| crystal | symmetry | theory | mean atomic volume [Å³ per atom] | experiment |
|---|---|---|---|---|
| zinc-blende cadmium oxide | - | HSE06 | 16.3 | CdO (Fm-3m): volume 12.94 Å³/atom (diffraction) |
| Li2 Na2 Nb1 O4 | No. 139 | r2SCAN | 10.3 | - |
| Ge1 Pt1 Zr1 | No. 216 | r2SCAN | 19.6 | Ge1 Pt1 Zr1 (Pnma): volume 16.91 Å³/atom (295 K, diffraction) |
| Mo1 Nb1 O4 | No. 113 | r2SCAN+U | 12.0 | - |
| Ra1 Se3 Zr1 | No. 194 | r2SCAN+rVV10 | 29.1 | - |
| Sr3CuVN3 | P-3 | HSE06 | 20.8 | - |
| In1 Mg6 Na1 S8 | No. 225 | r2SCAN | 18.3 | - |
| GeRuO4 | Cmmm | LDA | 9.8 | - |
| Be1 Ge1 Ti1 | No. 194 | r2SCAN | 13.3 | - |
| Ac1 La2 Nb2 O12 Ta1 | No. 36 | r2SCAN | 13.9 | - |
| Ca1 Cd1 Sb2 Yb1 | No. 36 | r2SCAN+rVV10 | 28.6 | - |
| trifluorosulfonium tetrafluoroborate ((SF3)(BF4)) | No. 195 | r2SCAN+rVV10 | 14.6 | (SF3)(BF4) (Pnma): volume 13.77 Å³/atom (diffraction) |
| Cu2 Ge1 H1 I3 Si1 | No. 156 | HSE06+D3 | 24.2 | - |
| Ge1 Mn2 O12 Ti3 | No. 65 | r2SCAN+U | 9.9 | - |
| ScRh4Zn3 | R-3m | r2SCAN | 14.0 | - |
| Ge1 N1 Ti2 Zr1 | No. 63 | PBEsol | 14.2 | - |
| B1 Be2 Cu5 S10 Si2 | No. 82 | r2SCAN | 16.0 | - |
| zeta-phase Ta4C3 | - | r2SCAN | 12.3 | - |
| V2O5 | C2/m | r2SCAN+U | 14.5 | V2O5 (Pmmn): volume 12.91 Å³/atom (diffraction) |
| MnV2O6 | Pbcn | r2SCAN+U | 10.3 | MnV2O6 (C2/m): volume 11.39 Å³/atom (diffraction) |
| cadmium titanate (CdTiO3) | No. 62 | r2SCANh | 10.9 | CdTiO3 (Pna21): volume 11.03 Å³/atom (diffraction) |
| As1 B2 Cs1 O6 | No. 33 | r2SCAN | 14.2 | - |
| Co1 Mn3 Sc1 Ta1 | No. 198 | r2SCAN | 15.0 | - |
| delafossite copper indium oxide | - | r2SCAN+rVV10 | 13.5 | volume 13.60 Å³/atom (diffraction) |